DFT results

With r²SCAN, we obtain for SrAuIn (Pnma) (remark: metallic, and in good metals electrons carry most of the heat) a B/G ratio of 2.64, a longitudinal sound velocity of 3.14 km s⁻¹, a shear-wave speed c_s of 1.58 km s⁻¹, an average speed of sound of 1.77 km s⁻¹, a T_Debye of 177 K and a glass limit of κ_lat of 0.40 W/m-K.

Calculations on rhombohedral NbS₈Zr₃ (R3̄m) with r2SCAN+rVV10 (remark: metallic, and in good metals electrons carry most of the heat) yield a B/G ratio of 1.70, a longitudinal sound velocity of 4.09 km s⁻¹, a shear-wave speed c_s of 2.35 km s⁻¹, an average speed of sound of 2.61 km s⁻¹, a T_Debye of 275 K and a glass limit of κ_lat of 0.61 W/m-K.

With r²SCAN, we obtain for cubic LaP₁₂Ru₄ (Im3̄) (remark: metallic, and in good metals electrons carry most of the heat) a B/G ratio of 1.57, a longitudinal sound velocity of 7.47 km s⁻¹, a shear-wave speed c_s of 4.39 km s⁻¹, an average speed of sound of 4.86 km s⁻¹, a T_Debye of 580 K and a glass limit of κ_lat of 1.5 W/m-K. When it is measured, the Debye temperature is 603 K (from the low-temperature heat capacity, on a polycrystal).

With r²SCAN, we obtain for YFe2Al2C (P4/mmm) (remark: metallic, and in good metals electrons carry most of the heat) a B/G ratio of 1.40, a longitudinal sound velocity of 6.87 km s⁻¹, a shear-wave speed c_s of 4.16 km s⁻¹, an average speed of sound of 4.59 km s⁻¹, a T_Debye of 565 K and a glass limit of κ_lat of 1.4 W/m-K.

With r²SCAN, we obtain for Zr2Rh6C (Fm-3m) (remark: metallic, and in good metals electrons carry most of the heat) a B/G ratio of 2.35, a longitudinal sound velocity of 5.98 km s⁻¹, a shear-wave speed c_s of 3.12 km s⁻¹, an average speed of sound of 3.49 km s⁻¹, a T_Debye of 428 K and a glass limit of κ_lat of 1.2 W/m-K.

Calculations on orthorhombic AlNb₄Ti₄ (Fmmm) with r²SCAN (remark: metallic, and in good metals electrons carry most of the heat) yield a B/G ratio of 4.39, a longitudinal sound velocity of 5.16 km s⁻¹, a shear-wave speed c_s of 2.16 km s⁻¹, an average speed of sound of 2.44 km s⁻¹, a T_Debye of 279 K and a glass limit of κ_lat of 0.78 W/m-K.

With r2SCAN+rVV10, we obtain for MoSeS (P-3m1) a B/G ratio of 1.46, a longitudinal sound velocity of 4.17 km s⁻¹, a shear-wave speed c_s of 2.49 km s⁻¹, an average speed of sound of 2.76 km s⁻¹, a T_Debye of 306 K and a glass limit of κ_lat of 0.71 W/m-K.

Calculations on orthorhombic Sc₅Sn₆Y₅ (Amm2) with r²SCAN (remark: metallic, and in good metals electrons carry most of the heat) yield a B/G ratio of 1.37, a longitudinal sound velocity of 5.04 km s⁻¹, a shear-wave speed c_s of 3.06 km s⁻¹, an average speed of sound of 3.38 km s⁻¹, a T_Debye of 341 K and a glass limit of κ_lat of 0.71 W/m-K.

Calculations on monoclinic AgMg₅ (Cm) with r²SCAN (remark: metallic, and in good metals electrons carry most of the heat) yield a B/G ratio of 1.73, a longitudinal sound velocity of 5.17 km s⁻¹, a shear-wave speed c_s of 2.96 km s⁻¹, an average speed of sound of 3.29 km s⁻¹, a T_Debye of 355 K and a glass limit of κ_lat of 0.81 W/m-K.

Calculations on tetragonal AlIr₂LaZr (I4̄m2) with r²SCAN (remark: metallic, and in good metals electrons carry most of the heat) yield a B/G ratio of 12.0, a longitudinal sound velocity of 3.83 km s⁻¹, a shear-wave speed c_s of 1.05 km s⁻¹, an average speed of sound of 1.20 km s⁻¹, a T_Debye of 130 K and a glass limit of κ_lat of 0.44 W/m-K.

With r²SCAN, we obtain for orthorhombic AlAu₄Ti (Cmmm) (remark: metallic, and in good metals electrons carry most of the heat) a B/G ratio of 3.51, a longitudinal sound velocity of 3.96 km s⁻¹, a shear-wave speed c_s of 1.80 km s⁻¹, an average speed of sound of 2.03 km s⁻¹, a T_Debye of 237 K and a glass limit of κ_lat of 0.65 W/m-K.

With r2SCAN+rVV10, we obtain for monoclinic C₁₃H₈BrNOS (P2₁) a B/G ratio of 2.33, a longitudinal sound velocity of 3.08 km s⁻¹, a shear-wave speed c_s of 1.61 km s⁻¹, an average speed of sound of 1.80 km s⁻¹, a T_Debye of 241 K and a glass limit of κ_lat of 0.71 W/m-K.

Calculations on tetragonal LaNi₂P₂ (P4/nmm) with r²SCAN (remark: metallic, and in good metals electrons carry most of the heat) yield a B/G ratio of 1.79, a longitudinal sound velocity of 5.91 km s⁻¹, a shear-wave speed c_s of 3.34 km s⁻¹, an average speed of sound of 3.72 km s⁻¹, a T_Debye of 445 K and a glass limit of κ_lat of 1.1 W/m-K. As measured, LaNi2P2 (ThCr2Si2-type body-centred tetragonal, I4/mmm) has a Debye temperature of 426 K (ceramic, calorimetric, low-temperature heat capacity).

Calculations on half-Heusler GeIrNb with r²SCAN yield a B/G ratio of 2.45, a longitudinal sound velocity of 5.36 km s⁻¹, a shear-wave speed c_s of 2.75 km s⁻¹, an average speed of sound of 3.09 km s⁻¹, a T_Debye of 351 K and a glass limit of κ_lat of 0.88 W/m-K.

Calculations on triclinic C₁₄H₃₄B₁₈CoOS₄ (P1) with r2SCAN+rVV10 yield a B/G ratio of 1.79, a longitudinal sound velocity of 3.85 km s⁻¹, a shear-wave speed c_s of 2.18 km s⁻¹, an average speed of sound of 2.42 km s⁻¹, a T_Debye of 342 K and a glass limit of κ_lat of 1.0 W/m-K.

With r2SCAN+rVV10, we obtain for monoclinic SbSe₃Y (P2₁/m) a B/G ratio of 2.01, a longitudinal sound velocity of 3.17 km s⁻¹, a shear-wave speed c_s of 1.74 km s⁻¹, an average speed of sound of 1.94 km s⁻¹, a T_Debye of 189 K and a glass limit of κ_lat of 0.40 W/m-K.